According to the study of doping limits (r2SCAN+rVV10, against HSE06's band edges), BeRbBr₃ (C2/m) has an n-type doping limit below the conduction band minimum of 2.22 eV. According to RPBE, the (10-11) surface of AlB2-type HfB2 (P6/mmm) has an oxygen adsorption energy calculated with the RPBE functional of -2.17 eV. At the TASK level, GeO (P212121) shows a theoretical Eg^dir − Eg (TASK) of 0.02 eV. According to r2SCAN+rVV10, a (101̄2)-oriented surface of InSc₃N₂ (P6₃/mmc) has a surface energy of 1.72 J/m^2. In experiments on Cu (Fm-3m), the band gap is 0 eV (a metal, no gap). According to r2SCAN+rVV10, fcc Cu has a theoretical band gap of 0.00 eV. According to r²SCAN, the (10-14) surface of YIn(BO3)2 (R-3) (atoms: as cut) has a semilocal IP of 7.02 eV and an electron affinity (semilocal DFT) of 2.32 eV. At the r²SCAN level, a (113̄)-oriented surface of In₂La₅ (C2/c) shows an electron work function of 3.13 eV. According to r2SCAN+rVV10, CaAs₂P (P1̄) has a density of 4.17 g/cm3, a ΔE vs. competing phases of 27 meV per atom and a total density of states (TDOS) at EF of 0.03 per eV per atom. At the r²SCAN level, Ga₂SiS (I4̄2d) shows a high-frequency dielectric constant ε∞ (r2SCAN) of 10.19. At the r2SCAN+rVV10 level, the (111) surface of TiMoB (Cmcm) shows a surface energy of 3.19 J/m^2. According to r2SCAN+rVV10, La4Te3S (R-3m) has an atomic volume of 31.5 Å^3/atom. According to r²SCAN, Cu₂BaSe₂ (I4/mmm) has an E_form of -1.02 eV/atom. Experimentally, HfS2 (P-3m1) has a band gap of 2.0 eV (1T layered). According to HSE06+D3, 1T-HfS2 (P-3m1) has a theoretical band gap of 1.59 eV. According to r²SCAN, a (110)-oriented surface of Cu₄Ba₃Sb₄ (Immm) has a surface energy of 0.44 J/m^2. At the r²SCAN level, the (10-12) surface of HfBeB (P63/mmc) shows a surface energy of 2.68 J/m^2. According to r²SCAN, Pd₄YCa₃ (P4/mmm) has a compression modulus of 65 GPa. At the r²SCAN level, Al₁₀Pd₂La (Fmmm) shows a density of 4.63 g/cm3, a ΔE vs. competing phases of 60 meV per atom, a cohesive energy per atom of 4.13 eV/atom and a total density of states (TDOS) at EF of 0.36 per eV per atom. As measured, PdSi (MnP type, Pnma) has a density of 7.76 g/cm³. According to r²SCAN, PdSi (P2₁3) has a density of 7.88 g/cm3, a ΔE vs. competing phases of 214 meV per atom, a cohesive energy per atom of 4.68 eV/atom and a total density of states (TDOS) at EF of 0.22 per eV per atom. According to DD-RSH-CAM with spin-orbit coupling, CBrF₃ (P2₁/c) has a theoretical band gap of 9.53 eV. At the r²SCAN level, Mg₂SmSi₂ (P4/mmm) shows a mean linear thermal expansion coefficient at 300 K within the full quasi-harmonic approximation (r2SCAN) of 13.4 ppm/K and a percentage of the positive CTE contribution offset by negative-Grüneisen modes at 300 K (r2SCAN) of 0.00 %. At the r²SCAN level, Sn₇Ge₁₆MoO₄₈ (P1) (remark: the magnetic order is undecided) shows a max. atomic moment of 0.99 μB, a net magnetization of 0.02 T and an E(lowest non-FM order) − E(FM) of 0.0 meV per magnetic atom. According to r2SCAN+rVV10, Bi₂Tl₃Cs (Cmmm) has an atomic volume of 37.1 Å^3/atom. According to r²SCAN, AuSrSi₃ (I4mm) has a net magnetization of 0.00 μ_B/atom. According to r²SCAN, the (10-2) surface of Pd5Se4 (P21/c) has a surface energy of 0.55 J/m^2.